Formula  Space group  Case  Method  Remark  Result  lab value
monoclinic BiLiS  #11  -  optB88-vdW  -  bulk modulus K 24 GPa  -
monoclinic Zn2Ag4CaSr5  #12  -  HSE06  -  V/N 30.2 Å3/atom  -
orthorhombic InAgAuPd  #47  -  BLYP  doubtful: it relaxed to a cell whose proportions differ from the given one's by over 8%  formation enthalpy -0.19 eV atom⁻¹  -
MgZn3S4  Amm2  -  PBEsol  -  lowest Γ-point phonon frequency excluding acoustic modes (imaginary reported as negative) 31.59 cm^-1; mean κ_lat (T = 300 K) 9.376 W/(m K); directionally averaged lattice thermal conductivity at 300 K without isotope scattering 9.668 W/(m K)  -
tetragonal SnHf2Sb3  #115  -  r²SCAN  -  V/N 23.8 Å3/atom  -
trigonal GeS (germanium(II) sulfide)  #156  (0001)-plane biaxial strain: +1%  LDA  doubtful: it relaxed to a cell whose proportions differ from the given one's by over 8%  V/N 20.9 Å3/atom  unstrained GeS (Pnma): volume = 20.48 Å³/atom (diffraction)
KMgPCl6  P312  -  PET-MAD-S 1.6 (machine-learned potential)  -  lowest Γ-point phonon frequency excluding acoustic modes (imaginary reported as negative) 32.41 cm^-1  -
HfSiC2  Pmc21  -3.6% biaxial strain in the (001) plane, other dimensions held  HSE06  -  mean nearest-neighbour distance 1.891 Å; minimum first-shell coordination distance d_min of C 1.806 Å; first-shell C bond distance (max.) 2.058 Å  -
trigonal InScN2  #164  -  r²SCAN  without LO-TO splitting  highest optical phonon frequency at Γ 643 cm^-1  -
rhombohedral Ga3InP2Sb2  #160  shear strain of +3% between the [11-20] and [1-100] directions  r²SCAN  -  ΔE vs. the undeformed cell 2.449 meV/atom; τ_shear 1.036 GPa  -
V5Ir  Cmmm  -  vdW-DF2  -  theoretical bandgap energy 0.00 eV  -
NaLiAu2Pb2Te4  P2  -  N12  doubtful: it includes the strain energy of another functional's geometry  NaAuPbTe2–LiAuPbTe2 mixing energy (P2/c endmembers as reference) 2.241 meV/atom  -